[PET-MAD-S 1.6 (machine-learned potential)] monoclinic ordered HgGeP1.5As0.5 [C2, No. 5] (remark: without LO-TO splitting): highest phonon wavenumber at q = 0 (without LO–TO splitting) = 359 cm^-1
[DFT-LDA] trigonal Ti6As [P-31m, No. 162] (remark: without LO-TO splitting): highest phonon wavenumber at q = 0 (without LO–TO splitting) = 366 cm^-1
[DFT (PBEsol)] W3SiGe5 [C2], +3.6% shear strain between [001] and [010] (remark: without LO-TO splitting): highest phonon wavenumber at q = 0 (without LO–TO splitting) = 354 cm^-1
[DFT (PBEsol)] tetragonal LiAgB2Se4 [I-4, No. 82], constrained to the LiAgB2S4 lattice (remark: without LO-TO splitting): highest phonon wavenumber at q = 0 (without LO–TO splitting) = 709 cm^-1
[DFT-LDA] monoclinic AlBiSe [P21/m, No. 11] (remark: without LO-TO splitting): highest phonon wavenumber at q = 0 (without LO–TO splitting) = 391 cm^-1
[HISS] orthorhombic ordered In0.5Ga0.5BP2 [Amm2, No. 38] (remark: without LO-TO splitting): highest phonon wavenumber at q = 0 (without LO–TO splitting) = 710 cm^-1
[r2SCAN meta-GGA] rhombohedral ZnHfN2 [R-3m, No. 166] (remark: without LO-TO splitting): highest phonon wavenumber at q = 0 (without LO–TO splitting) = 643 cm^-1
[HSE06 hybrid DFT] PtRh4Ti5 [P4/mmm] (remark: without LO-TO splitting): highest phonon wavenumber at q = 0 (without LO–TO splitting) = 303 cm^-1
[PET-OMat-S (machine-learned potential)] rhombohedral Zr2PdAl3 [R-3m, No. 166], +3% [1-100] uniaxial strain, lateral dimensions fixed (remark: without LO-TO splitting): highest phonon wavenumber at q = 0 (without LO–TO splitting) = 415 cm^-1
[PET-OMat-S (machine-learned potential)] monoclinic SrCa5Se6 [C2/m, No. 12] (remark: without LO-TO splitting): highest phonon wavenumber at q = 0 (without LO–TO splitting) = 235 cm^-1
[r2SCAN meta-GGA] GaSiO3 [P-31m], +1.5% shear strain between [0001] and [11-20] (remark: without LO-TO splitting): highest phonon wavenumber at q = 0 (without LO–TO splitting) = 829 cm^-1
[PET-MAD-S 1.6 (machine-learned potential)] orthorhombic Y2Au2Al [Cmmm, No. 65] (remark: without LO-TO splitting): highest phonon wavenumber at q = 0 (without LO–TO splitting) = 291 cm^-1
[MACE-MPA-0 (machine-learned potential)] Nb3WMo4 [P4/mmm] (remark: without LO-TO splitting): highest phonon wavenumber at q = 0 (without LO–TO splitting) = 257 cm^-1
[HSE12s] monoclinic VNi [P21/m, No. 11], under uniaxial strain of -0.8% in the [010] direction (remark: without LO-TO splitting): highest phonon wavenumber at q = 0 (without LO–TO splitting) = 311 cm^-1
[r2SCAN meta-GGA] Li2S [Pnma], -1.5% biaxial strain in the (100) plane (remark: without LO-TO splitting): highest phonon wavenumber at q = 0 (without LO–TO splitting) = 489 cm^-1 [expt.: unstrained Li2S (Fm-3m): highest zone-centre phonon = 373 cm⁻¹ (powder, Raman spectroscopy)]
[MACE-MPA-0 (machine-learned potential)] LiGeSb [P63mc] (remark: without LO-TO splitting): highest phonon wavenumber at q = 0 (without LO–TO splitting) = 244 cm^-1